An isolated Cu impurity in Ta5NbC4 in C2/m, No. 12 was studied in r2SCAN meta-GGA, where its heat of solution of Cu equals 2.30 eV, its heat of solution of Cu at saturation equals 2.30 eV, its change of volume by one atom of Cu equals -2.2 Å³ and its excess of the heat at saturation over that from the element equals 0.00 eV.

LaTiSb3 in Pbcm, No. 57 (face: (1 0 0)) was studied in a learned potential, on slabs that it relaxed and DFT didn't, where its mean surface energy of the equilibrium shape, from slabs that a learned potential relaxed and DFT didn't equals 1.07 J/m², its share of the equilibrium shape on its main form of face, from slabs that a learned potential relaxed and DFT didn't equals 18 %, its flatness of the equilibrium shape, from slabs that a learned potential relaxed and DFT didn't equals 1.17, its elongation of the equilibrium shape, from slabs that a learned potential relaxed and DFT didn't equals 1.03, its sphericity of the equilibrium shape, from slabs that a learned potential relaxed and DFT didn't equals 0.97 and its share of the equilibrium shape on {100}, from slabs that a learned potential relaxed and DFT didn't equals 7 %.

Within r²SCAN+rVV10, SrInBi2(101) surface in P4/mmm, No. 123 is found to have a surface energy of 0.57 J/m2.

Within r²SCAN+rVV10, LaTa3O9(100) surface in Cmcm, No. 63 is found to have an ionization energy of 7.50 eV.

Within r2SCAN meta-GGA, LaRuGe3(100) surface in I4mm, No. 107 is found to have a surface energy of 1.17 J/m2.

Y2AlSi2 in Immm, No. 71 was studied in DFT (PBEsol), where its density equals 4.37 g/cm³ and its states at Fermi level equals 0.50 per eV per atom.

Within r²SCAN+rVV10, GaAlSb2 in R3m is found to have a density of 4.89 g/cm³, an energy above competing phases of 3 meV/atom and a cohesive energy of 3.30 eV/atom.

Within r2SCAN meta-GGA, V2AlN in P6_3/mmc, No. 194 is found to have a density of 5.08 g/cm³, a cohesive energy of 5.33 eV/atom and a states at Fermi level of 0.50 per eV per atom.

Rb3Mo2Cl9 in P63/mmc was studied in r²SCAN+U+rVV10, where its energy of formation equals -1.77 eV/atom.

Within r²SCAN+rVV10, Tl2BeCl4 in Pnma is found to have a net moment of 0.00 μB/atom.

Within r2SCAN meta-GGA, Y12Co5Ga in Immm is found to have a volume of 24.5 Å³/atom.

Within HSE06 hybrid DFT, Ca3SnSi2O9 in P2_1/c, No. 14 is found to have an energy of formation of -2.87 eV/atom.

Ag2CdSnTe3S in Cm, No. 8 was studied in G0W0 from r²SCAN (with r²SCAN's spin-orbit coupling added), where its computed least direct gap by G0W0 with spin-orbit coupling equals 0.51 eV and its computed excess of the least direct gap over the band gap by G0W0 with spin-orbit coupling equals 0.04 eV.

CaW2O6 in Imma (no spin) was studied in HSE06 hybrid DFT, where its computed band gap equals 0.00 eV.

Within a hybrid's calculation of manganese's light (HSE06 ΔSCF on r²SCAN+U's structure, scaled to measurement), orthorhombic CaHfO3 in Pnma, No. 62 is found to have an energy of Mn²⁺'s emission of 2.023 eV.

As measured, Ca2In (Pnma) has a volume of 32.53 Å³/atom (diffraction). Within DFT (PBEsol), Ca2In in Pnma is found to have a volume of 30.9 Å³/atom.

Zn2GeS4 in I-42m, No. 121 was studied in r2SCAN meta-GGA, where its energy of formation equals -0.73 eV/atom.

Within DFT (PBEsol), NbGe in P2_13, No. 198 is found to have an energy of formation of -0.43 eV/atom.

Within r²SCAN+rVV10, against HSE06's band edges, K on Cd's site in Mg4CdSe5 in P3m1 is found to have a defect's donor level, below the conduction-band bottom of 2.21 eV, a defect's acceptor level, above the valence-band top of 0.64 eV and a defect's deepest level, from the nearer band edge of 0.64 eV.

Within r2SCAN meta-GGA, Sn2WO5 in P2_1/c, No. 14 is found to have a shear modulus of 15 GPa and a Young's modulus of 37 GPa.

Pb16Tm7ScSb8O48(100) surface in C2, No. 5 was studied in r2SCAN meta-GGA, where its surface energy equals 0.83 J/m2.

Within r2SCAN meta-GGA, CaPd3As2 in C2/m, No. 12 is found to have a density of 7.83 g/cm³, an energy above competing phases of -28 meV/atom, a cohesive energy of 4.13 eV/atom and a states at Fermi level of 0.40 per eV per atom.

Within r²SCAN+rVV10, CaHg3Te4 in P-43m, No. 215 is found to have a bulk modulus of 37 GPa.

Within r²SCAN+rVV10, MgPdF6(01-15) surface in R-3, No. 148 is found to have a surface energy of 0.80 J/m2.

Within r2SCAN meta-GGA, Sc4ZrV23Ge24 in C2, No. 5 is found to have a density of 6.65 g/cm³, an energy above competing phases of 46 meV/atom, a cohesive energy of 4.73 eV/atom and a states at Fermi level of 0.24 per eV per atom.

Mo2Si in I4/mcm, No. 140 was studied in r2SCAN meta-GGA, where its density equals 8.44 g/cm³, its energy above competing phases equals 61 meV/atom, its cohesive energy equals 5.62 eV/atom and its states at Fermi level equals 0.72 per eV per atom.

Y6InSi2 in Immm was studied in r2SCAN meta-GGA, where its energy of formation equals -0.62 eV/atom.

Within r2SCAN meta-GGA, V_N[0] in AcN2 in C2/c, No. 15 (N-rich) is found to have a defect formation energy of 0.19 eV.

Y3CoO6 in Cmc2_1, No. 36 was studied in r²SCAN+rVV10, where its density equals 5.33 g/cm³, its energy above competing phases equals 38 meV/atom and its cohesive energy equals 6.74 eV/atom.

Mg3Pd7As4 in C2/m, No. 12 was studied in r2SCAN meta-GGA, where its net moment equals 0.00 μB/atom.

Within r2SCAN meta-GGA, CoZn3 in P63/mmc is found to have a volume of 12.8 Å³/atom.

Hf15PdC8N8 in P1, No. 1 was studied in r2SCAN meta-GGA, where its computed band gap equals 0.00 eV.